rSCAN gives a sheet of tolbachite (CuCl2) in C2/m (2 layers) an ionization potential of 7.15 eV.
WC predicts that a (001) slab of tetragonal Na₄S₄Sn in P-42₁c (t_film = 14.0 Å) has an ionization potential of 5.72 eV.
r²SCAN predicts that a (001) slab of orthorhombic O₃PdSr₂ in Immm (t_film = 12.7 Å) has an ionization potential of 2.97 eV.
PBE predicts that a (11-20) slab of rhombohedral In₂PSb in R3m (t_film = 6.7 Å) has an ionization potential of 4.86 eV.
PBEsol gives a (010) slab of monoclinic InN₄Sc₃ in C2/m (t_film = 6.4 Å) an ionization potential of 4.20 eV.
PBE+D3(BJ) gives a 2D form of rhombohedral SSb₂Te₂ in R3m (thickness of 2 layers) (remark: doubtful) an ionization potential of 4.25 eV.
RPBE gives a (11-20) slab of trigonal CdS₂Zn in P3m1 (t_film = 5.9 Å) an ionization potential of 6.04 eV.
PBEsol predicts that a (100) slab of tetragonal Pb₅S₂Se₃ in I4/mmm (t_film = 4.3 Å) has an ionization potential of 4.82 eV.
PBE predicts that a (10-10) slab of w-AlN (t_film = 5.4 Å) has an ionization potential of 5.65 eV. Measurements on AlN (P63mc) find an ionisation energy of 9.5 eV (air-exposed epitaxial film, unchanged after sputter and anneal, synchrotron ARUPS).
rSCAN gives a (001) slab of orthorhombic O₂Ti in Pnma (t_film = 4.5 Å) an ionization potential of 6.75 eV. Experimentally, O2Ti (P42/mnm) has an ionisation energy of 7.36 eV (single crystal, (001) face, photoelectron spectroscopy).
r²SCAN predicts that the (001) surface of NaReO4 in I41/a (11.5 Å film) has an ionization potential of 8.41 eV.
PBEsol gives a (11-20) slab of rhombohedral AlGaO₃ in R-3 (t_film = 9.8 Å) an ionization potential of 7.09 eV.